Calculated properties

crystal & symmetry & system & method & remark & result & experiment \\
\hline
orthorhombic Nb14RuPt & Cmmm & neutral H at an interstitial site (H_i), 32-atom simulation cell & HSE06 & - & density of states within about 0.4 eV of the Fermi level 0.717 states/eV per atom & - \\
triclinic W3CrB4 & P1 & substitutional Ga impurity at the B site (Ga_B) (site 4 of 4), 1 out of 16 & OFR2 & - & density of states within about 0.4 eV of the Fermi level 0.423 states/eV per atom & - \\
Mg6RhIn2 & P31m & - & HISS & doubtful & density of states within about 0.4 eV of the Fermi level 0.310 states/eV per atom & - \\
C40 TiSi2 (11-20) & - & 8.6 Å thick layer & HSE06 & - & work function 4.06 eV & TiSi2 (Fddd): work function = 3.95 eV \\
orthorhombic Hf3RhCo2 & Cmmm & - & MACE-MPA-0 (machine-learned potential) & - & volume 16.3 Å³ per atom & - \\
monoclinic PtPd5 (010) & C2/m & 8.2 Å thick layer & r2SCAN & - & surface energy 1.80 J/m² & - \\
tetragonal Y2PtIn (110) & P4/mmm & 12.5 Å thick layer & PBEsol & - & work function 3.45 eV & - \\
B1 FeO & - & - & HSEsol & doubtful: the run may have ended in a false, metastable or unconverged electronic or spin state & theoretical band gap 0.00 eV & - \\
double perovskite Ba2CaTeO6 (110) & - & 8.9 Å thick layer & HISS+SOC & - & theoretical smallest direct gap 4.358 eV & - \\
monoclinic Ta2VO6 & C2/m & neutral Ta vacancy (Vac_Ta), 36-atom simulation cell & r2SCAN & doubtful & theoretical widest gap near the Fermi level 1.678 eV & - \\
tetragonal YRh2Sn (100) & I4/mmm & 8.9 Å thick layer & PBEsol & - & surface energy 1.31 J/m² & - \\
Cu4ZnAl & C2/m & Ga substituting for Zn, 1 in 6 & PBEsol & doubtful & density of states within about 0.4 eV of the Fermi level 0.263 states/eV per atom & - \\
tetragonal BaVNiAs2 & I-4m2 & - & r2SCAN & - & magnetic moment 0.22 μB per atom & - \\
monoclinic ordered Pd3Te0.5Se3.5 & Cm & - & PET-MAD-S 1.6 (machine-learned potential) & doubtful: it includes the strain energy of another functional's geometry & energy of mixing from Pd3Te4 and Pd3Se4 in the R-3m structure 4.054 meV/atom & - \\
orthorhombic ScAsSe & Pnma & - & HSE06 & - & theoretical smallest direct gap 1.071 eV & - \\
B2 TiRu & Pm-3m & - & SevenNet-0 (machine-learned potential) & - & volume 14.7 Å³ per atom & volume = 14.42 Å³/atom (diffraction) \\
AlB2As2Sb & P3m1 & - & HSE06 & - & volume 18.1 Å³ per atom & - \\
KScSe2 & R-3m & (11-20) surface, 7.9 Å film & PBEsol & - & theoretical band gap 1.77 eV & - \\
orthorhombic Sc6InGa5 & Immm & neutral antisite Sc on the Ga sublattice (Sc_Ga) (site 1 of 3), 24-atom simulation cell & r2SCAN & - & mean outward shift of the defect site's first shell of neighbours 0.153 Å; largest shift of a host atom 0.236 Å & - \\
tetragonal SrAuZn3 & I4mm & neutral Au vacancy (V_Au), 25-atom cell, μi = μi(pure element) & r²SCAN+SOC & - & formation energy 1.64 eV & - \\
orthorhombic Pt3In2Sb & Cmcm & - & r2SCAN & - & lattice constant a 12.42 Å; lattice constant b 7.135 Å; lattice constant c 5.513 Å; density 12.74 g/cm³; mean distance to the nearest neighbour 2.723 Å; shortest distance between two atoms 2.684 Å & - \\
tetragonal LaRhSn5 & P4/mmm & neutral antisite Rh on the La sublattice (Rh_La), 28-atom cell, μi = μi(pure element) & r2SCAN & - & formation energy 2.40 eV & - \\
orthorhombic W3ReS4Se4 & Pmm2 & substitutional Te impurity at the Se site (Te_Se) (site 2 of 2), 1 out of 8 & r²SCAN+D3(BJ) & - & lattice constant a 3.266 Å; lattice constant b 12.76 Å; lattice constant c 5.636 Å; mean distance from the doped site to its 3 nearest neighbours 2.694 Å; change in volume per atom 1.723 % & - \\
tetragonal Nb8Ni (110) & I4/mmm & 13.5 Å thick layer & r²SCAN+rVV10 & - & density of states within about 0.2 eV of the Fermi level 1.111 states/eV per atom & - \\
monoclinic Fe3PdPt3Ni2 & Cm & - & PBEsol+DMFT & - & largest lasting moment of a d shell in the paramagnet 2.753 μB; largest instantaneous moment of a d shell 2.925 μB & - \\
orthorhombic K2Ni3Se4 (010) & Fddd & 7.8 Å thick layer & PBEsol & - & surface energy 0.77 J/m² & - \\
orthorhombic Cd3Se2Te (010) & Imm2 & 6.6 Å thick layer & PBEsol & - & theoretical band gap 1.23 eV & - \\
tetragonal BaAl2S4 (100) & P4/nbm & 7.7 Å thick layer & HISS+SOC & - & electron affinity 2.47 eV & - \\
orthorhombic YPt2Ge & Pnma & - & r2SCAN & - & volume 18.2 Å³ per atom & - \\
rhombohedral Ba4Ag2Ga & R-3m & neutral antisite Ag on the Ga sublattice (Ag_Ga), 28-atom cell, μi = μi(pure element) & rev-vdW-DF2 & doubtful: it includes the strain energy of another functional's geometry & formation energy 0.32 eV & - \\
CuAl5 & P4/mmm & - & HISS & - & theoretical band gap 0.00 eV & - \\
trigonal KBiS2 (11-20) & P-3m1 & 8.1 Å thick layer & PBEsol & - & ionization energy 4.56 eV & - \\